Calculated properties

formula; space group; system; expt.; functional; result
magnesium selenide MgSe2; Pnnm; temperature: 300; -; Boltzmann equation in r²SCAN; "isotropic average of the lattice thermal conductivity at 300 K at the r2SCAN level 6.8 W/(m·K); lowest directional κ_L at 300 K (r2SCAN, phonon BTE) 5.24 W/(m·K); ratio of κ_L in the most conductive direction to that in the least conductive at 300 K (Boltzmann transport, r²SCAN) 1.69; average phonon broadening relative to mode frequency at 300 K from the BTE with the r2SCAN functional 1.65 %; fraction of the phonon thermal conductivity carried by interband tunneling at 300 K (r2SCAN BTE) 1.44 %"
intermetallic PdPb2Bi2; P4/nmm; -; -; linear response in PBEsol, with spin-orbit coupling; λ_ep including spin-orbit effects 1.33
Ca2OCl2; P2_1/c; -; -; r²SCAN; "splitting between the lowest and next conduction bands at the conduction band minimum 0.80 eV; smallest energy separation to the next band among states near the valence band maximum 0.00 eV; effective hole mass m_h* along the direction of smallest mass 3.30 m₀; m_h* along the heaviest direction 20.84 m₀; depth of the highest opposite-spin valence state below the valence band maximum 0.00 eV; vertical energy spacing from the valence band edge to the next band below 0.01 eV"
rubidium barium antimonide RbBaSb; Pnma; -; -; HSE06; "theoretical direct band gap 1.28 eV; bandgap calculated with spin–orbit coupling (SOC) 1.24 eV"
Sr4SnO6; R-3c; -; -; PBEsol, with HSE06's band energies; "acoustic phonon contribution to electron resistivity (to the nearest 5%) 0.00 %; electron momentum relaxation time 17 fs; electron mobility μ_e along the most favorable axis, from full electron–phonon matrix elements 91 cm² V⁻¹ s⁻¹; magnitude of the thermoelectric power α for electron doping of 10¹⁸ cm⁻³ within that model 310 μV K⁻¹; m*_DOS (electrons, HSE06 bands) 0.36 m₀; electron mobility perpendicular to the c axis in a tetragonal, trigonal or hexagonal crystal 79 cm² V⁻¹ s⁻¹"
Bi2AsTe2SI3; P3m1; -; -; HSE06 with spin-orbit coupling; "E_g (HSE06+SOC) 0.27 eV; VB-edge spin splitting Δ_v from HSE06 136 meV; CB-edge spin splitting Δ_c from HSE06 417 meV; linear spin-splitting coefficient at the conduction band minimum (HSE06) 2.54 eV Å; Rashba-like share of the spin pattern at the bottom of the conduction band (HSE06 hybrid functional) 100 %; single-axis share of the spin texture at the conduction band minimum in HSE06 50 %"
Hf6Fe23; Fm-3m; -; -; r²SCAN, at 300 K with vibrations; mean atomic volume at T = 300 K (r²SCAN, lattice vibrations included) 13.80 Å³/atom
Sc2SbTe; R-3m; -; -; r²SCAN+rVV10; magnetic moment 0.00 μB/atom
barium osmium arsenide BaOs2As2; I4/mmm; (001)-oriented surface; -; r²SCAN; surface energy 0.62 J/m²
K7Pd6(Se2)3(BF4)Se6; R3m; -; -; r²SCAN; cell volume per atom 24.4 Å³/atom
potassium vanadium oxide K3VO4; P2_13; -; K3VO4 (I-42m): volume 17.82 Å³/atom (diffraction); r²SCAN+U; cell volume per atom 17.7 Å³/atom
aluminum molybdenum oxide AlMoO3; P-31m; -; -; r²SCAN; cell volume per atom 11.7 Å³/atom
sodium lanthanum antimonide Na6LaSb3; Immm; -; -; HSE06; theoretical electronic band gap 0.72 eV
GeSe; P63mc; -; "GeSe (Pnma): cohesive energy 642 kJ/mol (heats of formation); GeSe (orthorhombic, Pnma): density 5.52 g/cm³"; r²SCAN+rVV10; "mass per unit volume 4.99 g/cc; energy above the convex hull of competing phases 70 meV/atom; atomisation energy per atom 3.55 eV per atom; density of states at the Fermi level 0.07 per eV per atom"
ZnGa2GeP4; I-42m; -; -; r²SCAN+rVV10; theoretical electronic band gap 1.53 eV
Zn2AsI; Pna2_1; temperature: 300; -; r²SCAN+rVV10; κ_L,c(300 K) from DFT (r2SCAN) + phonon BTE 0.86 W/(m·K)